First-principles data

When the calcium titanium selenide Ca₅Ti₃Se₁₁ (P1) (treated as non-magnetic) is calculated with r2SCAN meta-GGA, the mean atomic volume is 25.9 Å³/atom.
In the lab, B2O3 (P3121) shows a volume of 9.05 Å³/atom (diffraction). When B₂O₃-I is calculated with r²SCANh, the mean atomic volume is 9.1 Å³/atom.
When the barium iron titanium oxide BaFe₂TiO₆ (Cm) is calculated with r²SCAN+U, the mean atomic volume is 12.0 Å³/atom.
We ran r2SCAN meta-GGA on F6 Sr1 Te1 (P1̄) and found that its mean atomic volume is 16.0 Å³/atom.
When the barium manganese oxide BaMnO₂ (C2/c) is calculated with r2SCAN meta-GGA, the mean atomic volume is 16.2 Å³/atom.
We ran r2SCAN meta-GGA on the zirconium manganese boride ZrMnB₄ (Pbam) and found that its mean atomic volume is 8.9 Å³/atom.
When the yttrium cobalt hafnium nitride YCoHfN₃ (C2/m) is calculated with r2SCAN meta-GGA, the mean atomic volume is 11.9 Å³/atom.
Experimentally, CaCuSb (P63/mmc) has a volume of 23.29 Å³/atom (diffraction). When the calcium copper antimonide CaCuSb (P6₃/mmc) is calculated with r2SCAN meta-GGA, the mean atomic volume is 23.4 Å³/atom.